DFT results

HISS+SOC run on Cd2ZnC3N6 (C2/m), external pressure of 16 GPa finished: cell volume per atom = 10.6 Å³/atom
r²SCAN+D4 run on ZnCN2 (I-42d) finished: computed bandgap energy = 3.89 eV; vs observed: band gap 4.32 eV (indirect gap)
MS-PBEl run on W2GaC (tungsten gallium carbide) (P6_3/mmc), external pressure of 1.5 GPa finished: computed bandgap energy = 0.00 eV
r²SCAN+D3(BJ) run on ordered Ba0.5Ca0.5SnO3 (Imm2) (remark: without LO-TO splitting) finished: highest optical phonon frequency at Γ = 755 1/cm
r2SCAN meta-GGA run on ordered In0.5Ga0.25Al0.25Se (C2) finished: lowest q = 0 optical phonon frequency ν_opt (minus sign if imaginary) = 23.77 1/cm
DFT (PBEsol) run on YAlN2 (yttrium aluminum nitride) (P2/m) (remark: doubtful) finished: average high-frequency dielectric constant = 8.245, zero-frequency electronic refractive index (directional average) = 2.871
DFT (PBEsol) run on TiGa2Al intermetallic (I-4m2), at the lattice parameters of ZrGa2Al finished: average DOS within approximately ±0.2 eV of the Fermi level = 0.398 states/eV per atom, mean Fermi speed = 5.236 10⁵ m/s, free-carrier plasma energy averaged over all directions = 4.300 eV, Drude plasma frequency for light polarized in the basal plane = 4.474 eV, intraband plasma frequency ωp (E ∥ c) = 3.929 eV, ρ0λ averaged over transport directions = 15.38 10⁻¹⁶ Ω m²
DFT-LDA run on LiN3 (lithium nitride) (R-3m) finished: cell volume per atom = 10.1 Å³/atom
r2SCAN meta-GGA run on ordered InP0.5Sb0.5 (C2/m) finished: bulk elastic modulus = 66 GPa
DFT-LDA run on ordered Sr0.5Ca0.5AuAs (Imm2) finished: computed bandgap energy = 0.00 eV
DFT (PBEsol) run on ordered CSi0.5Ge1.5 (Cm) finished: lowest q = 0 optical phonon frequency ν_opt (minus sign if imaginary) = 86.08 1/cm
PET-MAD-S 1.6 (machine-learned potential) run on CuGe2As3 (Cc) finished: bulk elastic modulus = 65 GPa
r2SCAN meta-GGA run on NbZr2C2N (I4/mmm) finished: mass density = 7.109 g/cc, mean nearest-neighbour distance = 2.238 Å, cell parameter a = 3.266 Å, cell length c = 13.72 Å, ⟨d⟩ from the Nb site to its 6 NNs = 2.278 Å
r²SCAN+D3(BJ)-ATM run on MgAs2 (magnesium arsenide) (Pna2_1) finished: me* = 0.47 m₀
PET-OMAD-S (machine-learned potential) run on CuCd2GaS4 (copper cadmium gallium sulfide) (I-4) finished: cell volume per atom = 21.2 Å³/atom
r2SCAN meta-GGA run on Sn5GeS2Se2Te2 (Cm) finished: E_f = -0.30 eV atom⁻¹